DFT results

C54 TiSi2 (Fddd), +3% biaxial strain in the (001) plane; PET-OMat-S (machine-learned potential); volume 15 Å³ per atom [experiment: unstrained TiSi2 (Fddd): volume = 14.14 Å³/atom (diffraction)]
IrNi3GeSi3 (Pm, no. 6); PBEsol; volume 13 Å³ per atom
In5GaN6 (P3m1, no. 156); r²SCAN; volume 15 Å³ per atom
Y2ScInN4 (I-4m2, no. 119); LAK; volume 14 Å³ per atom
Ca6SiGeO2 (Imm2), +1.6% uniaxial strain along [100]; MACE-MPA-0 (machine-learned potential); volume 22 Å³ per atom
AuZn (P6_3/mmc, no. 194); PBE; volume 19 Å³ per atom [experiment: AuZn (Pm-3m): volume = 15.48 Å³/atom (diffraction)]
TaV2MoO6 (R3, no. 146), under uniaxial strain of -1% in the [0001] direction; PBE; volume 11 Å³ per atom
MoSnTe4 (P3m1, no. 156); rev-vdW-DF2; volume 30 Å³ per atom
rock-salt AgBr (Fm-3m); PBE; volume 25 Å³ per atom [experiment: volume = 24.07 Å³/atom (diffraction)]
CdSn3O4 (P4/mmm, no. 123); PBE; volume 16 Å³ per atom
Sr2RuSnO6 (C2/m, no. 12); MACE-MPA-0 (machine-learned potential); volume 13 Å³ per atom
In3NSb2 (P3m1, no. 156); PBE; volume 30 Å³ per atom
Ag7In5 (Imm2, no. 44), under uniaxial strain of +0.8% in the [100] direction; PET-OMat-S (machine-learned potential); volume 20 Å³ per atom
PdFe (P-6m2, no. 187); PBEsol; volume 13 Å³ per atom
Si5Ge3 (P-43m, no. 215); GFN1-xTB (tight binding); volume 23 Å³ per atom
Ag3Sb (Pm-3m, no. 221); PBE; volume 20 Å³ per atom [experiment: Ag3Sb (Pmm2): volume = 18.93 Å³/atom (diffraction)]
Co4SiGe3 (R3, no. 146); PET-OMat-S (machine-learned potential); volume 12 Å³ per atom
HfSiC2 (Cm); LDA; volume 12 Å³ per atom
Mg6Zn2GaN (P4/mmm, no. 123); PBE; volume 21 Å³ per atom
Bi2RuFeO6 (R3, no. 146), -1.5% equibiaxial strain in (0001); PET-OMat-S (machine-learned potential); volume 13 Å³ per atom
TaWGe2Si2 (C2); PBEsol; volume 15 Å³ per atom
Pb2ZnS2Te (I4mm), at 1.5 GPa; LDA; volume 26 Å³ per atom
B3P2As (I-4m2), -0.5% uniaxial strain along [100]; LDA; volume 12 Å³ per atom
2H-SiC (P6_3mc, no. 186), under uniaxial strain of -3% in the [1-100] direction; LDA; volume 10 Å³ per atom [experiment: unstrained SiC (P63mc): volume = 10.34 Å³/atom (diffraction)]
YP (Fm-3m, no. 225); PBEsol; volume 22 Å³ per atom [experiment: volume = 22.57 Å³/atom (diffraction)]
Sc3CoC4 (Immm, no. 71); PBEsol; volume 11 Å³ per atom [experiment: volume = 11.11 Å³/atom (293 K, diffraction)]
WSeO6 (P4cc); PBEsol; volume 13 Å³ per atom
IrBi2 (P2_1/c, no. 14); r²SCAN; volume 25 Å³ per atom
Ge2Sc2Te5 (P-3m1), P-3m1 order with 14% unlike pairs; rev-vdW-DF2; volume 29 Å³ per atom
Mg2Zn3O5 (Imm2, no. 44); PBEsol; volume 12 Å³ per atom
SbAs (R3m, no. 160); MACE-MPA-0 (machine-learned potential) (remark: doubtful: it relaxed to a cell whose proportions differ from the given one's by over 8%); volume 27 Å³ per atom [experiment: SbAs (R-3m): volume = 25.35 Å³/atom (diffraction)]
rutile HfO2 (P42/mnm), at 6 GPa; PBEsol; volume 12 Å³ per atom [experiment: HfO2 (P21/c) at ambient pressure: volume = 11.53 Å³/atom (diffraction)]